| compound | space group | system | theory | remark | result | experimental value |
|---|---|---|---|---|---|---|
| H<sub>5</sub>P<sub>3</sub>O<sub>10</sub> | P-1 | - | r2SCAN | - | conduction-band effective mass 0.52 mₑ | - |
| Pb<sub>9</sub>Cd<sub>3</sub>SeS<sub>5</sub>Te<sub>6</sub> | Cm | - | HSE06@PBE | - | theoretical bandgap 1.0 eV | - |
| ScAlCTe | R3m | - | PBEsol | - | a-axis length 3.799 Å; lattice parameter c 20.52 Å; crystallographic density D<sub>x</sub> 4.109 g/cm^3; mean nearest-neighbor separation 2.167 Å; minimum interatomic distance 1.888 Å | - |
| (001)-oriented rutile germanium oxide surface | P4<sub>2</sub>/mnm | d<sub>slab</sub> = 4.3 Å | PBE | doubtful: it includes the strain energy of another functional's geometry | surface formation energy 2.0 J/m² | - |
| Y3InGa2N6 | Cm | - | r2SCAN | - | V/N 13 Å3/atom | - |
| (11-20)-oriented Li<sub>2</sub>TaNbO<sub>6</sub> surface | R-3 | d<sub>slab</sub> = 7.8 Å | PBEsol | doubtful: it includes the strain energy of another functional's geometry | surface formation energy 1.4 J/m² | - |
| Cs<sub>2</sub>MgTiBr<sub>6</sub> | P-3m1 | - | PBE | - | crystallographic density D<sub>x</sub> 3.921 g/cm^3; mean nearest-neighbor separation 2.939 Å; a-axis length 7.822 Å; lattice parameter c 6.534 Å; mean Ti–neighbor distance (8 nearest neighbors) 2.839 Å; mean Mg–neighbor distance (8 nearest neighbors) 2.841 Å | - |
| clinopyroxene MgGeO3 | C2/c | (001) surface, 10.2 Å film | HSE06 | - | theoretical bandgap 4.2 eV | bulk MgGeO3 (Pbca): optical gap 5.68 eV (polycrystal, 295 K, diffuse reflectance) |